compound; space group; system; theory; result; measured
monoclinic BBaLiO3; C2/m, monoclinic; -; r²SCAN; calculated smallest direct gap 4.769 eV; -
trigonal Al2SSe; P3m1, trigonal; on the lattice of Ga2SeS; HSE06+D3; calculated smallest direct gap 3.186 eV; -
tetragonal AlK2Te4Tl; I-42m, tetragonal; -; DD-r2SCANH; calculated smallest direct gap 1.739 eV; -
monoclinic BiGaS3; P2_1/m, monoclinic; -; r2SCAN0; calculated smallest direct gap 3.362 eV; -
La2OSeF2; R-3m; -; HSE; calculated smallest direct gap 3.983 eV; -
SrPdH4; Immm; +1.5% shear strain between [001] and [100]; evGW0@PBEsol; calculated smallest direct gap 3.253 eV; -
rhombohedral BiLi2O6Ta; R3, rhombohedral; -; HSE; calculated smallest direct gap 3.255 eV; -
trigonal Al2AsSb; P3m1, trigonal; +1% biaxial strain in the (0001) plane; GGA-PBEsol; calculated smallest direct gap 0.236 eV; -
AgZn2InSe4; I-42m; -1.5% biaxial strain in the (001) plane; r²SCAN; calculated smallest direct gap 0.925 eV; -
monoclinic Br3MgPZn2; Pm, monoclinic; -; GW (G0W0 from r2SCAN); calculated smallest direct gap 3.484 eV; -
cubic KO3Ta; Pm-3m, cubic; started as Pm-3m; r²SCAN; calculated smallest direct gap 3.238 eV; smallest direct gap = 4.35 eV (single crystal, spectroscopic ellipsometry)
rhombohedral CaCl2Hg; R-3m, rhombohedral; -; LC-ωPBE; calculated smallest direct gap 8.178 eV; -
BaZnOS; P63mc; -; HISS+SOC; calculated smallest direct gap 4.130 eV; -
monoclinic InN2Sc; P2/m, monoclinic; -; revM06; calculated smallest direct gap 4.576 eV; -
triclinic CdGa4O10Pb3; P1, triclinic; -; GW (G0W0 from r2SCAN); calculated smallest direct gap 3.991 eV; -
trigonal Ag2Se2Sr; P-3m1, trigonal; -; GW (G0W0 from r2SCAN); calculated smallest direct gap 1.527 eV; -
Al4AsP3; P3m1; -; GW (G0W0 from PBE); calculated smallest direct gap 2.869 eV; -
monoclinic AlAs3GaIn2P; Cm, monoclinic; -; HSE; calculated smallest direct gap 1.287 eV; -
orthorhombic Cd4Se2Te3Zn; Imm2, orthorhombic; -; HSE; calculated smallest direct gap 1.377 eV; -
monoclinic Br2Se2Zr; C2/m, monoclinic; -; HSE03+SOC; calculated smallest direct gap 1.823 eV; -
B3 BeS; -; +1% biaxial strain in the (110) plane; WC; calculated smallest direct gap 5.390 eV; -
hexagonal FI2Y; P6_3/mmc, hexagonal; -1.5% biaxial strain in the (11-20) plane; HSE06+D3; "calculated smallest direct gap 3.510 eV; energy relative to the unstrained cell 2.125 meV/atom; mean in-plane stress, positive in tension -0.715 GPa"; -
Ge-III; -; -1.5% biaxial strain in the (001) plane; HSE; "calculated smallest direct gap 1.047 eV; energy relative to the unstrained cell 5.264 meV/atom; mean in-plane stress, positive in tension -2.775 GPa"; -
tetragonal AlN2Sc; P4/mmm, tetragonal; +1.6% biaxial strain in the (001) plane, other dimensions held; DD-r2SCANH; calculated smallest direct gap 1.908 eV; -
trigonal GaInP2; P3m1, trigonal; -1.5% uniaxial strain along [1-100]; rSCAN; calculated smallest direct gap 1.002 eV; unstrained Ga0.5In0.5P (alloy, F-43m): band gap = 1.92 eV (298 K, totally disordered alloy, near 1:1 Ga:In)
HgIn2PbCl4; C2/m; -; GGA-PBEsol; calculated smallest direct gap 1.450 eV; -
GaBrI2; P-1; at 2 GPa; r2SCANh; calculated smallest direct gap 2.867 eV; -
orthorhombic Cd2O4Sn; Pbam, orthorhombic; +2.4% biaxial strain in the (100) plane; evGW@r2SCAN; calculated smallest direct gap 1.826 eV; -
InAl5P4As2; P3m1; -; HSE; calculated smallest direct gap 2.147 eV; -
rhombohedral NaRhSe2; R-3m, rhombohedral; -; DD-RSH-CAM; calculated smallest direct gap 1.942 eV; -
BiSbV2O8; P2; -; HSE; calculated smallest direct gap 3.654 eV; -
tetragonal BHg2LiSe4; I-4, tetragonal; -3% biaxial strain in the (001) plane; HSE; "calculated smallest direct gap 1.786 eV; energy relative to the unstrained cell 10.30 meV/atom; mean in-plane stress, positive in tension -2.495 GPa"; -